DFT results

ferrous oxide (FeO) (P6₃/mmc) by r²SCAN+SOC -> density of electronic states g(E) within roughly 0.2 eV on either side of the Fermi level 0.456 states/eV per atom, largest local spin magnetic moment μ_spin 3.663 Bohr magnetons, magnitude of the largest atomic orbital magnetic moment 0.054 Bohr magnetons; vs experiment: FeO (Fm-3m): ordered moment 4.03 μB (for Fe, for the composition Fe₀.₉₉O, at 8 K, by neutron diffraction, on a powder)
CuB2GeO6 (R-3) by r²SCAN -> density of electronic states g(E) within roughly 0.2 eV on either side of the Fermi level 0.491 states/eV per atom, spin polarization near the Fermi level -100 %, largest local spin magnetic moment μ_spin 0.711 Bohr magnetons
O1 Pb3 Si1 (Pm3̄m) by r²SCAN -> ΔHf 0.0 eV atom⁻¹
Mo3VSe8 (Imm2) by rev-vdW-DF2 -> volume per atom 20 Å³/atom
Nb5W4Co (P4/mmm), +1.5% biaxial strain in the (100) plane by r²SCAN (remark: not the ground state; doubtful) -> volume per atom 17 Å³/atom
Na2 O6 Ru1 Sc1 (P4/mmm), P4/mmm atomic arrangement with 67% mixed pairs by HSE -> net spin moment 0.1 μ_B/atom
F6 Hf1 In1 Na1 (P312), (101̄0) in-plane biaxial strain of +2% by AK13 -> calculated band gap Eg 6.2 eV
hafnium triselenide (HfSe₃) (Cmcm), (010) in-plane biaxial strain of -0.5% by r²SCAN+D3(BJ) -> E(ε) − E(0) 0.514 meV per atom, mean in-plane normal stress in the tension-positive convention -0.672 GPa
As1 Bi1 Ga1 La1 (C222₁) by WC -> calculated band gap Eg 0.0 eV
MoPt5Cu4 (P4/mmm), +1% biaxial strain in the (001) plane by r²SCAN -> calculated band gap Eg 0.0 eV
Cd1 Mg3 Se6 Zn2 (Cm) by r²SCAN -> electron band mass 0.17 m0
Ba1 I1 O6 Sc1 (P312) by GGA-PBEsol -> volume per atom 16 Å³/atom
Br3 Te1 (Cm) by PBEsol+D3 -> calculated direct band gap 2.097 eV
Sb2WO6 (C2/m) by HSE -> calculated direct band gap 2.302 eV; vs experiment: Sb2WO6 (P-1): band gap 2.38 eV (nanostructure, UV-vis absorption edge of a suspension)
Al3 W4 (I4/mmm) by GGA-PBEsol -> density of electronic states g(E) within roughly 0.2 eV on either side of the Fermi level 0.498 states/eV per atom
silver iron disulfide (AgFeS₂) (P6₃/mmc) by PBEsol+DMFT -> largest lasting magnetic moment of any d shell in the paramagnetic regime 0.950 Bohr magnetons, maximum short-time (τ = 0) d-shell moment 1.674 Bohr magnetons, effective mass enhancement 2.841
In2WBr6 (Fm-3m) by MACE-MPA-0 (machine-learned potential) -> minimum optical phonon frequency ω_min at the Γ point (imaginary modes negative) -35.35 1/cm
MnAu4Mg3 (I4/mmm), +0.75% biaxial strain in the (001) plane by MS-PBEl -> density of electronic states g(E) within roughly 0.2 eV on either side of the Fermi level 0.315 states/eV per atom, spin polarization near the Fermi level -10.96 %, largest local spin magnetic moment μ_spin 4.114 Bohr magnetons
In2Te2S3 (C2/m) by PBEsol+D3 (remark: doubtful: it relaxed to a cell whose proportions differ from the given one's by over 8%) -> harmonic mean of the directional hole effective masses 0.193 m0
Mo1 Nb1 Se4 (P3̄m1) by rev-vdW-DF2 -> volume per atom 21 Å³/atom
In3 N5 Sc2 (C2/m), +3% [001] uniaxial strain by GGA-PBEsol -> volume per atom 12 Å³/atom
Au1 H6 Li1 Rb2 (I4/mmm), -1% [100] uniaxial strain by r²SCAN (remark: doubtful) -> harmonic mean of the directional hole effective masses 0.878 m0
Cd5Mg2Te7 (R3m) by r²SCAN -> ΔHf -0.7 eV atom⁻¹
Ti3Zn5 (Pmmm) by PET-OMat-S (machine-learned potential) -> minimum optical phonon frequency ω_min at the Γ point (imaginary modes negative) 96.00 1/cm